compound	space group	system	functional	remark	result	observed
Hf2 Lu1 Zr1 (11-20)	P-6m2	9.7-Å-thick slab	GGA-PBEsol	-	surface energy per unit area 1.72 J/m^2	-
Li1 Sb1 Se2 (010)	Cm	11.2-Å-thick slab	DFT-LDA	-	E_vac − E_VBM 4.91 eV	-
Au3 Cu1	Cmmm	-	GGA-PBEsol	-	electronic density of states near the Fermi level (within about 0.4 eV) 0.285 states/eV per atom	-
TaW	C2/m	-	GGA-PBEsol	-	closest atom–atom distance 2.737 Å	-
Mo1 Se1 Te1	P2_1/m	free-standing 2D crystal, 1-layer	PBE+D3(BJ)	-	average nearest-neighbor distance 2.605 Å; vertical height h between the lowest and highest atoms 3.736 Å; cell length a 3.228 Å; length of lattice vector b 6.287 Å	-
SnGe7Si4	P3m1	neutral Ge-on-Si antisite (site 1 of 4), 36-atom cell, from the pure elements	SevenNet-0 (machine-learned potential)	-	E_f 0.00 eV	-
Ru2 Si1 Zn1	P4/mmm	-	RPBE	-	electronic density of states near the Fermi level (within about 0.2 eV) 0.885 states/eV per atom; average band velocity magnitude at E_F 3.870 10⁵ m/s	-
Cu2ZrP2	P-3m1	(0001) surface, 12.2 Å film	GGA-PBEsol	-	average nearest-neighbor distance 2.318 Å; vertical distance between the film's topmost and bottommost nuclei 9.793 Å; closest atom–atom distance 2.191 Å	-
Ag	Fm-3m	-	r2SCAN meta-GGA	doubtful	electronic density of states near the Fermi level (within about 0.4 eV) 0.298 states/eV per atom	-
O4 Si1 Sn1	Cmmm	-	PBE0@PBE	-	calculated lowest direct bandgap 4.759 eV	-
Mg2 N4 Si1 Sn1	I-4	Zn substituting for Mg (ZnMg) (site 1 of 2), on 1 of 8 sublattice sites	DFT-LDA	doubtful: it includes the strain energy of another functional's geometry	energy of substitution 1.46 eV	-
Cl3 Ni3 P3 Te1	R3	free-standing 2D crystal, 2-layer slab	PBE+D3(BJ)	-	average nearest-neighbor distance 2.251 Å; vertical height h between the lowest and highest atoms 11.10 Å; average interlayer distance d 6.591 Å	-
Al2 Co1 O4	Fd-3m	neutral Co-on-Al antisite (CoAl), 28 atoms per supercell	r2SCAN meta-GGA	doubtful	calculated largest eigenvalue gap in the neighborhood of the Fermi level 1.028 eV	Al2 Co1 O4 (Fd-3m): band gap 3.9 eV (powder, nanostructure, diffuse reflectance)
Ge4 H1	-	free-standing 2D crystal, F substituted for the outermost H atoms	GGA-PBEsol	-	average nearest-neighbor distance 2.175 Å; vertical height h between the lowest and highest atoms 14.04 Å; nearest-neighbor distance between a substituted site and the rest of the film 1.760 Å	-
Ge1 Si3 Sn2	Imm2	-	GGA-PBEsol	doubtful	electronic density of states near the Fermi level (within about 0.2 eV) 0.071 states/eV per atom	-
Ag1 Au5	-	film, in (100) orientation,, around 14 Å thick, {111} surface in the parent cubic setting	GGA-PBEsol	-	vacuum work function 4.98 eV	-
wurtzite InN (11-20)	-	3.5-Å-thick slab	PW91	doubtful: it includes the strain energy of another functional's geometry	surface energy per unit area 1.12 J/m^2	-
Ge3 N4 O2 Si1	P1	neutral O vacancy defect (VO) (next to 2 Ge), 30-atom cell, chemical potentials of the pure elements	GGA-PBE	doubtful: it includes the strain energy of another functional's geometry	E_f 3.05 eV	-
Hf2 S10 Ti2 Zr1	C2	free-standing 2D crystal, 1-layer	rev-vdW-DF2	-	E_vac − E_CBM 5.78 eV	-
brookite (TiO2)	-	(010) surface, 13.8-Å-thick slab	MACE-MPA-0 (machine-learned potential)	-	surface energy per unit area 0.76 J/m^2	TiO2 (brookite, Pbca): mean surface energy 1 J/m² (calorimetry)
FeCr2O4	Fd-3m	neutral Fe vacancy, 28-atom cell	revPBE	-	electronic density of states near the Fermi level (within about 0.4 eV) 0.321 states/eV per atom; spin polarization near E_F 99.87 %; total magnetic moment per cell 10 Bohr magnetons; largest on-site spin moment 3.648 Bohr magnetons	-
Mo2 W1 (001)	Fmmm	19.9-Å-thick slab	GGA-PBE	-	electronic density of states near the Fermi level (within about 0.2 eV) 0.713 states/eV per atom	-
Al2PSb	R3m	-	GGA-PBE	-	calculated electronic band gap 0.35 eV	-
Ga1 In3 S4	P3m1	Sn substituting for In (SnIn) (site 3 of 3), on 1 of 12 sublattice sites	PBE+D3(BJ)	-	cell length a 3.810 Å; cell parameter along the c axis 16.07 Å; average bond length at the dopant site (4 nearest neighbors) 2.669 Å; relative variation of the volume per atom 0.792 %	-